Simulation summary

When MgCu₃B (space group No. 38) is calculated with DFT-PBEsol, the mean atomic volume is 12.3 Å³/atom.
We ran Hartree-Fock on InGa₃Al₂N₆ (space group No. 21) and found that its mean atomic volume is 11.7 Å³/atom.
Experiment gives SnSb (Fm-3m) a volume of 28.79 Å³/atom (diffraction). We ran DFT (LDA) on rock-salt SnSb (space group Fm-3m) and found that its mean atomic volume is 27.4 Å³/atom.
We ran SevenNet-0 (machine-learned potential) on ZrSi₄C₅ (space group No. 156) and found that its mean atomic volume is 11.6 Å³/atom.
We ran DFT-HSE06 on SrMn₂As₂ (space group No. 139) (at 0.5 GPa) and found that its mean atomic volume is 22.5 Å³/atom.
When ordered Hf₀.₅Ti₀.₅SiS₄ (space group No. 119) is calculated with PET-MAD-S 1.6 (machine-learned potential), the mean atomic volume is 20.3 Å³/atom.
As measured, Ca2SnO4 (Pbam) has a volume of 13.02 Å³/atom (diffraction). When Ca2SnO4 (space group Pbam) is calculated with vdW-DF-cx, the mean atomic volume is 13.2 Å³/atom.
We ran r2SCAN+rVV10 on MgB₂GeO₆ (space group No. 148) ((11-20)-plane biaxial strain: +1.5%) and found that its mean atomic volume is 8.8 Å³/atom.
When ZrPd3Au2 (space group Cmmm) is calculated with OFR2, the mean atomic volume is 16.2 Å³/atom.
We ran BEEF-vdW on Ni2InSn (space group P-6m2) and found that its mean atomic volume is 18.1 Å³/atom.
When ordered Ca₃Mg₀.₅Cd₁.₅Ga (space group No. 107) is calculated with HSE03, the mean atomic volume is 27.8 Å³/atom.
When SrCa2F6 (space group P-31m) (-0.8% biaxial strain in the (0001) plane) is calculated with WC, the mean atomic volume is 16.7 Å³/atom.
When CuSbTe (space group No. 31) is calculated with N12, the mean atomic volume is 23.0 Å³/atom.
We ran MS-PBEl on ZrCdCu (space group No. 187) and found that its mean atomic volume is 17.9 Å³/atom.
We ran PET-OMAD-S (machine-learned potential) on CdSnTe₂ (space group No. 166) and found that its mean atomic volume is 28.8 Å³/atom.
We ran PET-OMAD-S (machine-learned potential) on Pb₄MgS₃Se₂ (space group No. 107) and found that its mean atomic volume is 25.4 Å³/atom.
We ran r2SCAN+D3(BJ)-ATM on YAgTe2 (space group P-3m1) and found that its mean atomic volume is 28.4 Å³/atom.
When ordered Sn₀.₂Si₀.₈C (space group No. 44) is calculated with PET-OMat-S (machine-learned potential), the mean atomic volume is 11.5 Å³/atom.
As measured, unstrained ZrO2 (P42/nmc) has a volume of 11.16 Å³/atom (diffraction). When t-zirconium(IV) oxide (under uniaxial strain of +1% in the [001] direction) is calculated with PET-MAD-S 1.6+D3(BJ) (machine-learned potential), the mean atomic volume is 11.3 Å³/atom.
When unstrained NiSnF6 (R-3) is measured, the volume is 13.18 Å³/atom (diffraction). We ran MACE-MPA-0 (machine-learned potential) on NiSnF₆ (space group No. 148) (under uniaxial strain of -1% in the [0001] direction) and found that its mean atomic volume is 13.8 Å³/atom.
When TiPtSi (space group No. 62) is calculated with DFT-PBEsol, the mean atomic volume is 14.5 Å³/atom.
When RhCu₄Al₃ (space group No. 156) is calculated with OFR2, the mean atomic volume is 13.1 Å³/atom.
As measured, unstrained CuNbO3 (C2/m) has a volume of 13.54 Å³/atom (diffraction). When CuNbO₃ (space group No. 12) ((001)-plane biaxial strain: -2%) is calculated with r2SCAN+rVV10+SOC, the mean atomic volume is 12.9 Å³/atom.
When HfTaSi (space group P4/nmm) is calculated with optB88-vdW, the mean atomic volume is 17.9 Å³/atom.
When Nb₂Ti₂CN₂ (space group No. 44) is calculated with vdW-DF2, the mean atomic volume is 12.4 Å³/atom.
We ran DFT-HSE06 on NiCu₅ (space group No. 12) and found that its mean atomic volume is 11.7 Å³/atom.
When ordered Cs₀.₅K₂.₅Bi (space group No. 156) is calculated with HSE03, the mean atomic volume is 48.1 Å³/atom.
We ran DFT (LDA) on Mo₂H (space group No. 141) and found that its mean atomic volume is 10.7 Å³/atom.
When MgZnCd2STe3 (space group Pm) is calculated with PET-MAD-S 1.6+D3(BJ) (machine-learned potential), the mean atomic volume is 29.8 Å³/atom.
We ran HSE06+D3(BJ) on ZrTi₂SSe₅ (space group No. 156) and found that its mean atomic volume is 21.0 Å³/atom.
Experiment gives MoRh3 (P63/mmc) a volume of 14.02 Å³/atom (diffraction). When D019 MoRh₃ is calculated with DFT (LDA), the mean atomic volume is 13.5 Å³/atom.
When ordered Mg₀.₅Cd₀.₂₅Hg₀.₂₅S₀.₇₅Se₀.₂₅ (space group No. 6) is calculated with MACE-MPA-0 (machine-learned potential), the mean atomic volume is 25.9 Å³/atom.